Computed values

Compound; Space group; Case; Theory; Remark; Result; measured
platinum(IV) sulfide; Pnnm, #58; -; DFT-PBEsol; -; volume 18 Å³/atom; PtS2 (P-3m1): volume 18.26 Å³/atom (diffraction)
LaYPd4Al2; P-6m2, #187; gallium replacing aluminum (GaAl), 1 in 8; PET-MAD-S 1.6 (machine-learned potential); -; substitution energy 0.1 eV; -
fergusonite lutetium niobate; -; ruthenium replacing niobium (RuNb), 25% Ru; DFT-PBEsol; -; "net spin moment of the cell 1 μB; largest spin moment on one atom 0.500 μB"; -
Au4InSnSb2; I4/mmm; (100) surface, 8.5 Å film; DFT-PBEsol; -; work function 4.4 eV; -
Tl16AlGa; C2/m, #12; -; DFT (LDA); -; density of states within about 0.4 eV of the Fermi level 0.438 states/eV per atom; -
MgZn3S3Se (11-20); P3m1, #156; 3.9 Å film; DFT (r2SCAN); -; electron affinity 2.9 eV; -
YAgSe2 (001); P212121, #19; 13.6 Å film; optB88-vdW; -; electron affinity 4.6 eV; -
Ti4Co7Ge6; Im-3m, #229; zinc replacing germanium (ZnGe), 1 in 12; DFT-PBEsol; -; substitution energy 1.0 eV; -
Mg2Zn2S3Te; P3m1, #156; neutral fluorine interstitial (F_i), 32-atom cell; DFT (LDA); doubtful: the moment doesn't fit the electron count, so bands are partly filled on this k-mesh; calculated gap between filled and empty levels 0.000 eV; -
Mn2Ag2AlS6 (010); C2/m, #12; 10.1 Å film; PET-OMat-S (machine-learned potential); -; surface energy 0.4 J/m2; -
Bi3SbTe6; P21/m, #11; zirconium replacing bismuth (ZrBi) (site 2 of 3), 1 in 12; hybrid DFT (HSE06); -; "calculated widest gap near the Fermi level 0.861 eV; calculated gap between filled and empty levels 0.000 eV"; -
Nb5W2Mo5; C2/m, #12; neutral molybdenum vacancy (VMo) (next to 2 Mo and 6 Nb), 36-atom cell, from the pure elements; DFT-PBEsol; -; formation energy 3.7 eV; -
Ir2O2F3; C2/c, #15; -; DFT-PBEsol; -; density of states within about 0.4 eV of the Fermi level 0.414 states/eV per atom; -
CaLaFeSnO6; Pc, #7; -; DFT-PBEsol; not the ground state; largest spin moment on one atom 3.885 μB; -
V2FePt3; Cmmm, #65; -; DFT-PBEsol; "not the ground state; without LO-TO splitting"; highest zone-center phonon frequency 240 cm-1; -
Bi2VSbO8; I-4, #82; -; HSEsol+SOC; -; mean electron effective mass 0.91 m_e; -
CaSb2O4; C2/m, #12; sheet, 2 layers; HSE06+D3(BJ); -; electron affinity 1.9 eV; -
Pb4SnTe5 (100); I4/mmm, #139; 9.1 Å film; hybrid DFT (HSE06); -; calculated band gap 1.1 eV; Pb0.8Sn0.2Te (alloy, Fm-3m): band gap 0.21 eV (300 K, p-type, electrolyte contact, near-surface region, capacitance-voltage extrapolation)
Ti3RhPt2; P4/mmm; -; PET-OMAD-S (machine-learned potential); -; volume 15 Å³/atom; -
Mo4Se7S; R3m; -; r²SCAN+D3(BJ); -; volume 20 Å³/atom; -
Li4Tl2ICl5; I-42m; -; DFT (r2SCAN); -; bulk modulus 23 GPa; -
MoPt6Pd; P4/mmm, #123; gallium replacing platinum (GaPt) (next to 4 Pd and 8 Pt), 1 in 24; hybrid DFT (HSE06); -; substitution energy -1.6 eV; -
LaBiO2Br2; P4mm, #99; -; HSE06+D3; -; calculated band gap 3.1 eV; -
MnSbS2Br; C2/m; Cr substituting for Mn (next to 4 Br and 2 S), 25% Cr; hybrid DFT (HSE06); -; "calculated gap between filled and empty levels 1.653 eV; net spin moment of the cell 19 μB; largest spin moment on one atom 4.557 μB"; -
cobalt digermanide; C2/m, #12; -; DFT-PBEsol; -; formation energy -0.2 eV/atom; -
cubic zinc nitride; -; copper replacing zinc (CuZn), 1 in 24; DFT-PBEsol; -; substitution energy 1.5 eV; -
NiPdTl12; I4/mmm, #139; -; DFT (LDA); doubtful: it includes the strain energy of another functional's geometry; formation energy 0.1 eV/atom; -
Zr3FeN (110); Cmcm, #63; 9.3 Å film; r²SCAN+rVV10; -; density of states within about 0.2 eV of the Fermi level 0.791 states/eV per atom; -
Pd8AgZn2 (100); C2/m, #12; 19.6 Å film; DFT (r2SCAN); -; surface energy 1.7 J/m2; -
Mn3Rh2Se8; C2/m, #12; ruthenium replacing rhodium (RuRh), 1 in 4; DFT-PBEsol; "not the ground state; doubtful: this method may have relaxed the cell to another structure than the given one"; "density of states within about 0.4 eV of the Fermi level 0.557 states/eV per atom; spin polarisation near the Fermi level -0.15 %; net spin moment of the cell 20.02 μB; largest spin moment on one atom 4.026 μB"; -
Ti3InAl2; P4/mmm; (101) surface, 8.4 Å film; PET-MAD-S 1.6 (machine-learned potential); -; surface energy 1.9 J/m2; -
La2Zn3InAl4; P-4m2, #115; neutral aluminum-on-lanthanum antisite defect (AlLa), 30-atom cell; DFT (r2SCAN); -; "mean outward shift of the defect site's first shell of neighbours -0.067 Å; largest shift of a host atom 2.000 Å"; -